[HSE06+D3(BJ)] HfPt4S4Se6 [Cm, monoclinic]: calculated band gap = 0.95 eV
[HSE06+D3(BJ)] ordered In0.75Ga0.25Te0.5S0.5 [Pm, monoclinic]: calculated band gap = 0.81 eV
[M08-SO] Cs2AgCoI4Cl2 [C2/m, monoclinic]: calculated band gap = 3.73 eV
[DFT-r2SCAN] CdSiSb2, (110) film, about 9 Å thick (on the ordered crystal's own axes), with P for the outermost Sb: calculated band gap = 0.62 eV
[HISS] Rb3NbS2Te2 [Fmm2]: calculated band gap = 2.53 eV
[rVV10] Ca2CdI6 [P-31m, trigonal]: calculated band gap = 2.00 eV
[DFT-HSE06] In4PN3 [P63mc]: calculated band gap = 0.47 eV
[DFT-PBEsol] BaOsF6(11-20) surface [R-3m, rhombohedral], thickness t = 7.5 Å: calculated band gap = 0.00 eV
[DFT-HSE06] ordered Mg0.25Hg0.75Se0.25Te0.75(11-20) surface [R3m, rhombohedral], thickness t = 11.3 Å: calculated band gap = 1.31 eV
[r2SCAN+D3(BJ)+SOC] Mg3Hf2TiN6 [C2/m, monoclinic]: calculated band gap = 1.10 eV
[HSE12s] BaMgAg [Pnma, orthorhombic]: calculated band gap = 0.00 eV
[DFT-HSE06] MgZnGa [C2/m, monoclinic]: calculated band gap = 0.00 eV
[DFT-r2SCAN] Cs2NaAs [P63/mmc, hexagonal]: calculated band gap = 0.67 eV
[HSEsol] RbWBr6 [R-3m] (remark: doubtful: a missing or small moment may come from starting with too little spin, or none): calculated band gap = 0.00 eV
[HISS] Pb4CdTe5(100) surface [C2/m, monoclinic], thickness t = 7.7 Å: calculated band gap = 1.02 eV
[DFT (LDA)] NbMnCoGa [F-43m, cubic]: calculated band gap = 0.00 eV
[r2SCAN+SOC] BaAu2GaGe [P4/nmm, tetragonal]: calculated band gap = 0.00 eV
[DFT-r2SCAN] Li2SrGeS4 [I-42m], (100) surface, 9.8 Å film: calculated band gap = 2.80 eV [expt.: bulk Li2SrGeS4 (I-42m): optical gap = 3.75 eV (at an unstated temperature, from the absorption edge)]
[HSE12s] HfVGa, (100) surface slab, ~9 Å thick, indexed on the ordered crystal's axes: calculated band gap = 0.00 eV
[r2SCAN+rVV10] La3CoAl3Si2(10-10) surface [P-62m, hexagonal], thickness t = 18.4 Å: calculated band gap = 0.00 eV
[DFT-r2SCAN] W5Mo3 [P4/mmm], (110) surface, 8.9 Å film: calculated band gap = 0.00 eV
[r2SCAN+rVV10] LaCoZn [P-62m], (10-10) surface, 6.1 Å film: calculated band gap = 0.00 eV
[DFT-HSE06] LaY2In [I-4m2], (100) surface, 7.1 Å film: calculated band gap = 0.00 eV
[v2-sregTM] CoSeS(001) surface [P213, cubic], thickness t = 8.3 Å: calculated band gap = 0.00 eV
[HSEsol] TiGa2 [I41/amd], (001) surface, 6.0 Å film: calculated band gap = 0.00 eV
[HSE12s] TiRh5Ga4(110) surface [P4/mmm, tetragonal], thickness t = 4.2 Å: calculated band gap = 0.00 eV
[HISS] In2CoNiSb2, (11-20) surface slab, ≈9-Å-thick layer, film plane {110} in the underlying cubic frame, outermost Co exchanged for Au: calculated band gap = 0.00 eV
[DFT-PBEsol] Ta4Ni3PtSi4 [P-43m]: calculated band gap = 0.00 eV
[DFT-HSE06] MgCd2S2Te(11-20) surface [P3m1, trigonal], thickness t = 4.2 Å: calculated band gap = 3.37 eV
[r2SCAN+rVV10] PbBiAsO5 [P-1]: calculated band gap = 3.30 eV
[HSE12] TaNbMo2 [Cmm2], (010) surface, 9.2 Å film: calculated band gap = 0.00 eV
[DFT-HSE06] Co4PdNi [P-6m2], (11-20) surface, 6.3 Å film: calculated band gap = 0.00 eV